DFT results

compound & symmetry & system & theory & remark & result & observed \\
\hline
GaSe & C2/m & sheet, 1 layer & rev-vdW-DF2 & - & ionization potential 5.7 eV & GaSe (P-6m2): ionisation energy = 5.4 eV (ultraviolet photoemission in ultrahigh vacuum) \\
Ag$_4$Si & Cc & - & HSE06 hybrid DFT & - & density of states within about 0.4 eV of the Fermi level 0.124 states/eV per atom & - \\
MoRu$_4$Ni$_3$ & Pmm2 & Co$_{\mathrm{Ru}}$ (next to 4 Mo, 4 Ni and 4 Ru), 1 of 16 replaced & HISS & - & density of states within about 0.4 eV of the Fermi level 0.659 states/eV per atom & - \\
Sn$_4$PtS$_8$Se$_2$ & Cm & two-dimensional structure, 1L nanosheet & rVV10 & - & calculated band gap 1.1 eV & - \\
Ti4CuSi4 & C2/m & - & HSE06 hybrid DFT & - & density of states within about 0.4 eV of the Fermi level 0.337 states/eV per atom & - \\
ZnSnSbBi & - & slab model of the (11-20) surface, thickness: approx. 9 Å, indexing: ordered cell & DFT (PBEsol) & - & density of states within about 0.2 eV of the Fermi level 0.146 states/eV per atom & - \\
Y$_4$CoCu$_3$ & Pmm2 & Pd$_{\mathrm{Cu}}$ (site 3 of 3), 1 of 12 replaced & HSE06 hybrid DFT & - & density of states within about 0.4 eV of the Fermi level 0.633 states/eV per atom & - \\
CaZr$_2$TeO$_8$ & Cmmm & - & HISS+SOC & - & calculated widest gap near the Fermi level 5.173 eV; calculated gap between filled and empty levels 5.173 eV & - \\
pyrite-type GeN$_2$ & Pa-3 & Cl$_{\mathrm{Ge}}$, 1 of 8 replaced & r2SCAN meta-GGA & - & lattice constant a 4.756 Å; mean distance from the doped site to its 6 nearest neighbours 2.218 Å; change in volume per atom 4.738 % & - \\
ScIn$_6$AlN$_8$ & C2/m & Cd$_{\mathrm{In}}$ (site 2 of 3), 1 of 12 replaced & HSE06 hybrid DFT & - & calculated widest gap near the Fermi level 1.109 eV; calculated gap between filled and empty levels 0.000 eV; largest spin moment on one atom 0.138 μB & - \\
LaPd$_8$Cu$_4$ & C2/m & Au$_{\mathrm{Pd}}$ (12-fold site), 1 of 16 replaced & r2SCAN+SOC & - & density of states within about 0.4 eV of the Fermi level 0.567 states/eV per atom & - \\
InAlN$_2$ & Pna2$_1$ & (0 1 0) slab, 16.6 Å thick film & HSE06 hybrid DFT & - & ionization potential 6.2 eV & - \\
Se & Pm-3m & - & PET-MAD-S 1.6 (machine-learned potential) & - & bulk modulus 73 GPa & Se (hexagonal, P3121): bulk modulus = 7.9 GPa (piston displacement) \\
Mg4SiGeO8 & F-43m & - & SevenNet-0+D3(BJ) (machine-learned potential) & - & formation energy -2.7 eV/atom & - \\
Pd$_{10}$Au$_2$In$_3$Bi & Pmmm & - & r2SCAN meta-GGA & - & density 12.51 g/cm³; mean distance to the nearest neighbour 2.835 Å; lattice constant a 5.786 Å; lattice constant b 5.837 Å; lattice constant c 7.904 Å; mean distance from In to its 12 nearest neighbours 2.862 Å & - \\
RbK₂PtO₄ (100) surface & I-4m2, tetragonal & 15.8 Å slab & r2SCAN meta-GGA & - & work function 4.6 eV & - \\
CdAs$_2$ (cadmium diarsenide) & P4$_1$2$_1$2 & (0 0 1) slab, 20.6 Å thick film & TASK & - & electron affinity 2.9 eV & - \\
RbReO$_4$ (rubidium perrhenate) & I4$_1$/a & Tc$_{\mathrm{Re}}$, 1 of 8 replaced & r2SCAN meta-GGA & - & calculated widest gap near the Fermi level 4.125 eV; calculated gap between filled and empty levels 4.125 eV & - \\
MnTa2F12 & P-1 & sheet, 1 layer & DFT-LDA & doubtful: it includes the strain energy of another functional's geometry & formation energy -3.3 eV/atom & - \\
MgCu$_4$P$_2$ & P4$_2$/mnm & - & DFT (PBEsol) & - & formation energy -0.3 eV/atom & - \\
Au$_3$Cu & I4/mmm & (1 0 0) slab, 7.9 Å thick film & DFT (PBEsol) & - & density of states within about 0.2 eV of the Fermi level 0.321 states/eV per atom & - \\
InAlAsSb & R3m & Zn$_{\mathrm{In}}$ (next to 1 As and 3 Sb), 1 of 8 replaced & r2SCAN meta-GGA & - & lattice constant a 4.292 Å; lattice constant c 42.71 Å; mean distance from the doped site to its 4 nearest neighbours 2.559 Å; change in volume per atom -1.861 % & - \\
SrRu2GeP & I4mm & - & HSE06 hybrid DFT & - & density of states within about 0.4 eV of the Fermi level 0.351 states/eV per atom & - \\
ScZr$_3$Pd$_{12}$ & P4/mmm & - & r2SCAN meta-GGA & - & density of states within about 0.4 eV of the Fermi level 0.100 states/eV per atom & - \\